First-principles data

When ZrAgIn2 (space group P4/mmm, #123) is calculated with r²SCAN, the bulk modulus is 96 GPa.

We ran OFR2 on Fe5Co2 (space group R-3m, #166) and found that its magnetic moment is 2.3 μB/atom.

When Heusler Ru2NbAl(100) surface is calculated with r²SCAN, the work function is 3.6 eV.

When LaSeS5 (space group P1, #1) is calculated with r2SCAN+rVV10, the depth of the self-trapped hole's level is 0.57 eV and the hole self-trapping energy is 0.202 eV.

When Lu2BiO2 (space group I4/mmm, #139) is calculated with r²SCAN, the magnetic moment is 0.0 μB/atom.

We ran HSE06 on Ba6Lu2W3O18 (space group R-3m, #166) and found that its calculated band gap is 4.2 eV.

We ran r2SCAN+rVV10 on ScCo3C (space group Pm-3m, #221) and found that its shear modulus is 95 GPa and its Young's modulus is 243 GPa.

When MgRuB (space group Fddd, #70) is calculated with r²SCAN, the volume is 13 Å³/atom.

When As2O3 (space group P21) is calculated with r2SCAN+D4, the lowest optical vibration at Γ is 32 cm⁻¹, the highest vibration at Γ, with the longitudinal shift is 842 cm⁻¹ and the static permittivity across the layers is 5.14.

When TiMoN2 (space group Pmmn, #59) is calculated with r²SCAN, the formation energy is -1.2 eV/atom.

We ran r2SCAN+rVV10 on Cu2HgSnTe2S2(113) surface (space group Fmm2, #42) and found that its surface energy is 0.4 J/m2.

When Lu4Zr3O12 (space group P-1, #2) is calculated with HSE06, the calculated band gap is 5.8 eV.

When Ag2Au2In(20-1) surface (space group C2/c, #15) is calculated with r²SCAN, the surface energy is 0.8 J/m2.

When Y4Cd3In (space group R-3m) is calculated with r2SCAN+rVV10, the volume is 26 Å³/atom.

When β-Li3PO4 (space group Pmn2_1, #31) is calculated with r²SCAN, the formation energy is -2.6 eV/atom. As measured, Li3PO4 (Pmn21) has a formation enthalpy of -2096 kJ/mol (powder, 298.15 K, evaluated thermochemical data).

When As substituting for Te (As_Te) in CdBe4Te5 (space group I-4m2, #119) is calculated with the study of a defect (r2SCAN+rVV10, against HSE06's band edges), the defect's formation energy in mid-gap, under the growth that favours it is -0.24 eV.

We ran r²SCAN on Rb2Mg2S3 (space group C2/m, #12) and found that its volume is 28 Å³/atom.

When Ti7TaN8(100) surface (space group Fm-3m, #225) is calculated with r²SCAN, the adsorption energy of whole H2O in r2SCAN is -0.70 eV.

We ran r²SCAN on HfZrC (space group C2/m) and found that its elongation of the equilibrium shape is 1, its flatness of the equilibrium shape is 1.299, its mean surface energy of the equilibrium shape is 1.93 J/m², its formation energy of a 5 nm particle is -0.445 eV per atom and its sphericity of the equilibrium shape is 0.87.

When Ti2Mo3Si3(121) surface (space group I4/m, #87) is calculated with r²SCAN, the work function is 4.5 eV.

When the (011) surface of Zr2ZnAs (space group P21/m) is calculated with RPA, on RPBE's structures, the adsorption energy of CO in the RPA is -2.52 eV.

We ran r2SCAN+rVV10 on Ag2BeGeSe4(213) surface (space group I-42m, #121) (remark: may be polar) and found that its surface energy is 0.5 J/m2.

We ran r²SCAN on Ru3Ir5 (space group I-4m2, #119) and found that its volume is 14 Å³/atom.

When the (001) surface of ZrTaN (space group P4/nmm) is calculated with the study of adsorption in BEEF-vdW (on RPBE's structures), the spread of the adsorption energy of CO over BEEF-vdW's ensemble is 0.15 eV.